{"formula": "tetragonal CuInSnSe4", "sg": "I-4", "case": "interstitial Ag atom (Ag_i)", "xc": "the study of a defect (r2SCAN, against HSE06's band edges)", "defect formation enthalpy at mid-gap EF under the growth conditions most favourable to the defect [eV]": 0.15, "interstitial formation energy at mid-gap (elemental reference) [eV]": 0.00}
{"formula": "Sc2AuZn16", "sg": "R3m", "xc": "r2SCAN", "modulus of rigidity [GPa]": 53, "elastic modulus [GPa]": 136}
{"formula": "monoclinic lead thiocyanate", "sg": "C2/c", "xc": "r2SCAN+rVV10", "formation energy per atom [eV per atom]": 0.04, "measured": "formation enthalpy = 27.5 kcal/mol (298 K)"}
{"formula": "tetragonal MgPdZn2", "sg": "I4/mmm", "xc": "r2SCAN+rVV10", "modulus of rigidity [GPa]": 45, "elastic modulus [GPa]": 120}
{"formula": "monoclinic Li4NiFe3(PO4)4", "sg": "Pm", "xc": "r2SCAN+U", "max. atomic moment [μ_B]": 3.45, "magnetisation μ0M [T]": 0.08, "magnetic energy difference ΔE = E_other − EFM (lowest-energy other order) [meV per magnetic atom]": -12}
{"formula": "monoclinic Sr2Mg2P3", "sg": "C2/m", "xc": "r2SCAN+rVV10", "density [g/cc]": 3.15, "signed distance to the hull of all other phases (positive above) [meV per atom]": 28, "E_coh per atom [eV per atom]": 3.75}
{"formula": "monoclinic YInS3", "sg": "P2_1/m", "case": "neutral missing S atom (v_S), S-rich", "xc": "HSE06+D3", "formation energy [eV]": 2.41}
{"formula": "orthorhombic Sc7Hf16VN16", "sg": "Fmmm", "xc": "r2SCAN", "remark": "the magnetic order is undecided", "max. atomic moment [μ_B]": 1.29, "magnetisation μ0M [T]": 0.00, "spin polarization ratio at the Fermi energy (absolute value) [%]": 0.00, "magnetic energy difference ΔE = E_other − EFM (lowest-energy other order) [meV per magnetic atom]": -3}
{"formula": "Al2Te2Se", "sg": "Imm2", "case": "(130) surface", "xc": "r2SCAN+rVV10", "ionization energy [eV]": 5.98}
{"formula": "monoclinic Sb3Te2", "sg": "C2/m", "xc": "r2SCAN+D4", "modulus of rigidity [GPa]": 12, "elastic modulus [GPa]": 32}
{"formula": "monoclinic MgNiSi2", "sg": "P2_1/m", "case": "(20-1) surface plane, no spin", "xc": "r2SCAN", "surface energy [J/m2]": 1.20}
{"formula": "monoclinic Co2Al9", "sg": "P2_1/c", "case": "(10-2) surface plane, no spin", "xc": "r2SCAN", "electron work function [eV]": 4.12}
{"formula": "cubic Co8N", "sg": "Fm-3m", "case": "(111) surface plane", "xc": "r2SCAN", "surface energy [J/m2]": 2.01}
{"formula": "hexagonal Ta5N6", "sg": "P6_3/mcm", "xc": "r2SCAN", "cell volume per atom [A^3/atom]": 11.0, "measured": "volume = 10.92 Å³/atom (diffraction)"}
{"formula": "tetragonal HfTi4N5", "sg": "I4/m", "xc": "r2SCAN", "calculated band gap Eg [eV]": 0.00}
{"formula": "Cu8Ti15GeO40", "sg": "P1", "xc": "HSE06", "remark": "the magnetic order is undecided", "max. atomic moment [μ_B]": 0.76, "magnetisation μ0M [T]": 0.00, "magnetic energy difference ΔE = E_other − EFM (lowest-energy other order) [meV per magnetic atom]": -7}